First-principles data

- CuTaO3 (No. 167): r2SCANh calculated electronic band gap 1.7 eV; vs lab value: band gap 2.23 eV (powder, diffuse reflectance)
- pyrite iron disulphide: HSE06 calculated electronic band gap 2.2 eV
- columbite-type magnesium metavanadate (No. 60): HSE06 calculated electronic band gap 3.6 eV
- Li2SrSiSe4 (No. 121): DD-RSH-CAM with spin-orbit coupling calculated electronic band gap 3.4 eV
- Pb3(BO3)2 (P-1): HSE06 calculated electronic band gap 3.3 eV
- ZnSnSbP (I212121): HSE06 calculated electronic band gap 0.5 eV
- ZnGaAsS (No. 160): HSE06 calculated electronic band gap 2.0 eV
- Ra2Ta2O7 (Cmcm): r2SCANh calculated electronic band gap 4.3 eV